Calculated properties

PBEsol gives MgCrFe2B4 [Pmmm] a volume of 8.9 Å3/atom.
r2SCAN gives La2RhCu [P21/m] a volume of 24.4 Å3/atom.
r2SCAN0 predicts that Sr3Al3NbSi2O14 [P321] has a volume of 12.6 Å3/atom.
r2SCAN gives Zr2PS2 [R-3m] a volume of 21.7 Å3/atom.
r2SCAN predicts that chalcopyrite-type LiPN2 has a volume of 9.3 Å3/atom. As measured, it has a volume of 9.31 Å³/atom (diffraction).
rev-vdW-DF2 predicts that La4Ge2Cl3 [P-3m1] has a volume of 29.3 Å3/atom.
r2SCAN+rVV10 gives Nd2O2S [P-3m1] a volume of 18.5 Å3/atom. Experimentally, it has a volume of 18.31 Å³/atom (diffraction).
r2SCAN predicts that Rh6Zn5Ga [Cmmm] has a volume of 13.3 Å3/atom.
r2SCAN+rVV10 predicts that Mo2O3 [P4/mbm] has a volume of 13.2 Å3/atom.
HSE06 predicts that Lu3CuO6 [P-1] has a volume of 12.3 Å3/atom.
rev-vdW-DF2 predicts that rhombohedral Al4C3 [R-3m] has a volume of 11.6 Å3/atom. Experiment gives it a volume of 11.42 Å³/atom (diffraction).
r2SCAN predicts that NdCdSn [I4/mmm] has a volume of 27.1 Å3/atom.